{"formula": "CsLuHf2O6", "sg": "P-31m, #162", "xc": "r2SCAN+rVV10", "cell volume per atom [Å^3/atom]": 19.5}
{"formula": "AlO(OH)", "sg": "R3m", "xc": "optB86b-vdW", "cell volume per atom [Å^3/atom]": 8.0, "lab value": "AlO(OH) (Pnma): volume 7.38 Å³/atom (diffraction)"}
{"formula": "xenotime-type GdAsO4", "xc": "r2SCAN", "cell volume per atom [Å^3/atom]": 13.6}
{"formula": "Rb2ZrSnS4", "sg": "C2/c", "xc": "r2SCAN+rVV10", "cell volume per atom [Å^3/atom]": 26.3}
{"formula": "KNi2TeO6", "sg": "P2_1, #4", "xc": "PBE", "cell volume per atom [Å^3/atom]": 15.3}
{"formula": "TlCuS", "sg": "P4/nmm, #129", "xc": "r2SCAN", "cell volume per atom [Å^3/atom]": 21.3}
{"formula": "LuZn5", "sg": "P6/mmm, #191", "xc": "r2SCAN", "cell volume per atom [Å^3/atom]": 16.1}
{"formula": "Si2H3IF4", "sg": "R3m", "xc": "r2SCAN+D4", "cell volume per atom [Å^3/atom]": 19.9}